formula, space group, case, observed, method, remark, result
cubic magnesium hexafluorozirconate, -, -, -, DFT (PBE), -, ε_s 5.6
TiCe2O6, P-3m1, -, -, DFT (PBEsol), -, lowest zone-center optical phonon frequency (negative if imaginary) -253.6 cm-1
GaAlO3, R32, -1% biaxial strain in the (0001) plane, -, MACE-MPA-0 (machine-learned potential), -, volume per atom 9.2 Å3/atom
Co3Mn2S2, R-3m, -1.5% biaxial strain in the (0001) plane, -, DFT (PBEsol), -, electronic DOS in a window of about ±0.2 eV centered on the Fermi energy 0.784 states/eV per atom; spin polarization P close to the Fermi level 62.84 %; maximum local spin moment 3.428 μ_B; ΔE vs. the undeformed cell 4.516 meV/atom; average in-plane stress (σ_xx + σ_yy)/2 (tensile > 0) -4.035 GPa
SnVSe4, -, "nanosheet, -1% in-plane uniaxial strain perpendicular to the shortest lattice vector", -, WC, doubtful, magnetization M 0.13 Bohr magnetons per atom
NiPdSi2, P2_1/m, (001) in-plane biaxial strain of +1.5%, -, DFT (LDA), -, electronic DOS in a window of about ±0.2 eV centered on the Fermi energy 0.294 states/eV per atom
HZO, P4/mmm, -, -, HSE03, -, calculated minimum direct band gap 4.678 eV
HgCdTe2, P3m1, uniaxial [11-20] strain of -1%, -, DFT (PBEsol), without LO-TO splitting, top zone-centre optical mode 145 cm-1
Al2PAs, P3m1, -, -, DFT (LDA), -, Hill shear modulus 44.13 GPa; Hill-averaged Young's modulus 112.3 GPa; elastic stiffness c11 150.0 GPa; elastic stiffness c12 53.33 GPa; elastic stiffness c13 43.94 GPa
ilmenite cadmium metastannate, R-3, -, -, PBE+D3(BJ), -, ΔE (vs. Cm phase) -116.4 meV/atom
VTaTiSi6, P2, uniaxial [010] strain of +3%, -, revTPSS, -, calculated band-gap energy 0.00 eV
AlBi2Pd3I2, I-4m2, P = 1.5 GPa, -, PBE+D3(BJ), -, volume strain ε_V -2.967 %
AlYN2, P4/mmm, -, -, rSCAN, -, bulk elastic modulus 190 GPa
CdGeAs4P2, P-6m2, -, -, DFT (PBEsol), -, electronic DOS in a window of about ±0.2 eV centered on the Fermi energy 0.421 states/eV per atom
Sc2GeSiO7, Cm, -, -, DFT (PBEsol), -, formation energy from the elements -2.94 eV/atom
HfZr3Se8, Pmmm, -, -, DFT (PBEsol), doubtful, electronic DOS in a window of about ±0.4 eV centered on the Fermi energy 0.405 states/eV per atom
SnZrSr2O6, I4/m, (001) in-plane biaxial strain of +0.75%, -, HSE06@PBE, -, calculated band-gap energy 5.95 eV
Ga2InP3, P6_3mc, -, -, SevenNet-l3i5 (machine-learned potential), -, elastic stiffness c44 29.41 GPa; ν_VRH 0.268; Vickers hardness (empirical model) 5.215 GPa; longitudinal wave velocity of the polycrystalline aggregate 5.079 km/s; polycrystalline shear wave velocity 2.859 km/s; Debye characteristic temperature from elastic data 334.3 K
TiZr2HfO8, Cm, uniaxial [100] strain of +0.75%, -, DFT (PBE), -, first-shell O bond distance (max.) 2.256 Å; mean lateral strain ε_lat -0.267 %
IrCu2, P-3m1, -, -, DFT (PBE), without LO-TO splitting, top zone-centre optical mode 238 cm-1
SnSi3Ge4, P-43m, (111) in-plane biaxial strain of -0.75%, -, CHGNet 0.3.0 (machine-learned potential), -, ΔE vs. the undeformed cell 0.371 meV/atom; average in-plane stress (σ_xx + σ_yy)/2 (tensile > 0) -0.361 GPa
indium monotelluride, P6_3/mmc, uniaxial [11-20] strain of +0.8%, -, DFT (LDA), without LO-TO splitting, top zone-centre optical mode 214 cm-1
orthorhombic iron disulfide, -, (001) in-plane biaxial strain of -2%, -, GW (G0W0@PBE), -, calculated minimum direct band gap 1.078 eV
Mo4SSe7, P3m1, (0001) in-plane biaxial strain of -1%, -, PBE+D3(BJ), -, electron band mass 0.55 m_e
ferroelectric lithium tantalate, -, uniaxial [0001] strain of +0.8%, unstrained LiTaO3 (R3c): volume 10.56 Å³/atom (diffraction), DFT (PBEsol), -, volume per atom 10.5 Å3/atom
Mo2SSe2Te, P3m1, -, -, rev-vdW-DF2, -, cell parameter a 3.323 Å; unit-cell parameter c 13.07 Å; density 6.766 g/cm^3; mean NN distance 2.535 Å; shortest S–X distance (X in the first shell) 2.438 Å; first-shell S bond distance (max.) 2.438 Å
SnRuSr2O6, I4/m, uniaxial [110] strain of +4.5%, -, DFT (PBEsol), -, magnetization M 0.20 Bohr magnetons per atom
Al4Ni2W3, C222, -, -, DFT (PBEsol), -, electronic DOS in a window of about ±0.2 eV centered on the Fermi energy 0.739 states/eV per atom
B2 AuMg, Pm-3m, +2.4% uniaxial strain along [001], -, PET-OMat-S (machine-learned potential), without LO-TO splitting, top zone-centre optical mode 188 cm-1
TiNbCSi, P4/mmm, P = 4.5 GPa, -, DFT (PBE), -, electronic DOS in a window of about ±0.2 eV centered on the Fermi energy 0.436 states/eV per atom; ⟨v_F⟩ 4.906 10⁵ m/s
Sn2GePb5, P3m1, +1.5% uniaxial strain along [0001], -, DFT (PBEsol), -, electronic DOS in a window of about ±0.4 eV centered on the Fermi energy 0.324 states/eV per atom; ΔE vs. the undeformed cell 0.811 meV/atom; longitudinal stress in uniaxial tension (+) or compression (−) 0.405 GPa
otavite (cadmium carbonate), R-3c, -, -, PW91, -, calculated band-gap energy 2.57 eV